Calculated properties

δ′-niobium nitride (space group P6₃/mmc) by GGA-PBEsol => lattice parameter along the a axis 2.958 angstrom, unit cell dimension c 5.504 angstrom, density 8.515 g/cm³, average nearest-neighbour interatomic distance 2.193 angstrom [experiment: a = 2.97, c = 5.55 Å (δ'); NbN (hexagonal): density = 8.43 g/cm³]
SiC (space group P3m1), -2% uniaxial strain along [1-100] by GGA-PBEsol => lattice parameter along the a axis 3.041 angstrom, unit cell dimension c 7.849 angstrom, density 3.140 g/cm³, average nearest-neighbour interatomic distance 1.785 angstrom, smallest first-neighbour distance of silicon 1.872 angstrom, d_max from Si to its first coordination shell 1.896 angstrom [experiment: unstrained SiC (hexagonal, P63mc): density = 3.21 g/cm³ (293 K)]
fluorite cadmium fluoride, at 3 GPa by GGA-PBEsol => lattice parameter along the a axis 5.350 angstrom, density 6.524 g/cm³, average nearest-neighbour interatomic distance 2.317 angstrom, smallest first-neighbour distance of cadmium 2.317 angstrom, d_max from Cd to its first coordination shell 2.317 angstrom, ΔV/V -2.533 % [experiment: CdF2 (cubic, Fm-3m) at ambient pressure: a = 5.388 Å; CdF2 (fluorite, Fm-3m) at ambient pressure: density = 6.34 g/cm³ (single crystal, 297.65 K)]
rock salt barium selenide (space group Fm-3m), -3% uniaxial strain along [111] by GGA-PBEsol => lattice parameter along the a axis 6.545 angstrom, density 5.129 g/cm³, average nearest-neighbour interatomic distance 3.273 angstrom, smallest first-neighbour distance of barium 3.273 angstrom, d_max from Ba to its first coordination shell 3.273 angstrom, mean lateral strain ε_lat 1.014 % [experiment: unstrained BaSe (Fm-3m): a = 6.59 Å (powder, X-ray diffraction); unstrained BaSe (cubic, Fm-3m): density = 5.02 g/cm³ (298 K)]
body-centered cubic tungsten by GGA-PBEsol => lattice parameter along the a axis 3.153 angstrom, density 19.48 g/cm³, average nearest-neighbour interatomic distance 2.731 angstrom, smallest first-neighbour distance of tungsten 2.731 angstrom, d_max from W to its first coordination shell 2.731 angstrom [experiment: a = 3.165 Å (bcc, 298 K), density = 19.3 g/cm³ (bcc, wire)]
B₂NP (space group P-4m2) by r²SCAN => lattice parameter along the a axis 2.902 angstrom, unit cell dimension c 4.136 angstrom, density 3.175 g/cm³, average nearest-neighbour interatomic distance 1.738 angstrom, smallest first-neighbour distance of nitrogen 1.688 angstrom, d_max from N to its first coordination shell 1.688 angstrom
half-Heusler titanium nickel tin, at 2.5 GPa by r²SCAN => lattice parameter along the a axis 5.873 angstrom, density 7.385 g/cm³, average nearest-neighbour interatomic distance 2.543 angstrom, smallest first-neighbour distance of titanium 2.543 angstrom, d_max from Ti to its first coordination shell 2.543 angstrom, ΔV/V -1.747 % [experiment: TiNiSn (AgAsMg type, F-43m) at ambient pressure: density = 7.14 g/cm³ (powder, X-ray density); TiNiSn (MgAgAs type (half-Heusler), F-43m) at ambient pressure: a = 5.927 Å]
diamond-cubic Ge (space group Fd-3m), at 1.5 GPa by GGA-PBEsol => lattice parameter along the a axis 5.632 angstrom, density 5.401 g/cm³, average nearest-neighbour interatomic distance 2.439 angstrom, smallest first-neighbour distance of germanium 2.439 angstrom, d_max from Ge to its first coordination shell 2.439 angstrom, ΔV/V -2.128 % [experiment: Ge (Fd-3m) at ambient pressure: a = 5.65 Å (single crystal, 300 K), density = 5.33 g/cm³ (300 K, intrinsic)]
HfZrTiN₃ (space group I4mm) by GGA-PBEsol => lattice parameter along the a axis 3.143 angstrom, unit cell dimension c 13.32 angstrom, density 9.075 g/cm³, average nearest-neighbour interatomic distance 2.166 angstrom
rorisite (CaFCl) (space group P4/nmm) by GGA-PBEsol => lattice parameter along the a axis 3.845 angstrom, unit cell dimension c 6.755 angstrom, density 3.144 g/cm³, average nearest-neighbour interatomic distance 2.531 angstrom, smallest first-neighbour distance of calcium 2.333 angstrom, d_max from Ca to its first coordination shell 2.333 angstrom [experiment: a = 3.89, c = 6.81 Å (X-ray diffraction)]
ilmenite CdTiO3 (space group R-3) by GGA-PBEsol => lattice parameter along the a axis 5.242 angstrom, unit cell dimension c 14.85 angstrom, density 5.873 g/cm³, average nearest-neighbour interatomic distance 1.950 angstrom, mean Ti–neighbor distance (6 nearest neighbors) 1.980 angstrom [experiment: a = 5.234, c = 14.822 Å (ilmenite, powder), density = 5.8 g/cm³ (ilmenite)]
rutile-type iridium oxide, +1.6% biaxial strain in the (001) plane by GGA-PBEsol => lattice parameter along the a axis 4.543 angstrom, unit cell dimension c 3.120 angstrom, density 11.56 g/cm³, average nearest-neighbour interatomic distance 1.972 angstrom, smallest first-neighbour distance of oxygen 1.972 angstrom, d_max from O to its first coordination shell 1.993 angstrom [experiment: unstrained IrO2 (P42/mnm): density = 11.7 g/cm³; unstrained IrO2 (tetragonal, P42/mnm): a = 4.498, c = 3.154 Å]